Computed values

[DFT-PBEsol] C3 Ge1 Si3 Sn1 (P3m1, #156), neutral vacant carbon site (next to 1 Si), 32-atom cell, from the pure elements (remark: doubtful: it includes the strain energy of another functional's geometry): ΔE_f = 0.18 eV
[DFT-PBE] NbV3O8 (P2/m): ΔH_f = -2.45 eV per atom
[DFT-PBEsol] MnP-type PtGe (Pnma), (010) surface, 5.5 Å film: surface energy σ = 1.41 J m⁻²
[DFT-HSE06] BeTe (F-43m), (110) surface, 9.9 Å film: electron affinity χ = 3.51 eV
[DFT-PBEsol] BaHCl (barium hydride chloride), slab model of the (100) surface, about 9 Å thick: ionization energy = 4.80 eV
[DFT-PBEsol] C5 Hf2 Si3 (P3m1, #156): lattice constant a = 3.255 Å, unit-cell edge length c = 13.62 Å
[PBE+D3(BJ)] Mo3 S4 Se4 W1 (P3m1, #156), neutral vacant molybdenum site (site 3 of 3), 36-atom cell, from the pure elements: ΔE_f = 5.76 eV
[HSE06@PBE] Sb2SeTe2 (Pm), sheet, 2 layers: theoretical lowest direct bandgap = 0.649 eV [experimental value: bulk Sb2SeTe2 (R-3m): band gap 0.34 eV (296 K, optical transmission)]
[HSE06@PBE] BN (boron nitride) (P-6m2, #187), silicon atom occupying a nitrogen lattice site (site 1 of 2), 1 in 24: theoretical maximum bandgap in the neighbourhood of the Fermi energy = 1.921 eV, theoretical electronic gap between occupied and empty levels = 1.543 eV, net spin magnetic moment per cell = 1 μ_B, largest atomic spin magnetic moment = 0.221 μ_B [experimental value: undoped BN (P-6m2): optical gap 6.04 eV (deep-UV cryogenic micro-photoluminescence of the exciton)]
[PBE+D3(BJ)] NbSeTe (P63mc), sheet, 1 layer: density of electronic states g(E) within roughly 0.2 eV on either side of the Fermi level = 1.028 states/eV per atom
[MACE-MPA-0 (machine-learned potential)] Al1 Hg1 In1 O4(11-20) slab (R3m, #160), 6.7 Å film: surface energy σ = 0.56 J m⁻²
[HSE06@PBE] Mo2 S5 Se3 W2 (Cm, #8), two-dimensional structure, 1 layer: theoretical lowest direct bandgap = 2.217 eV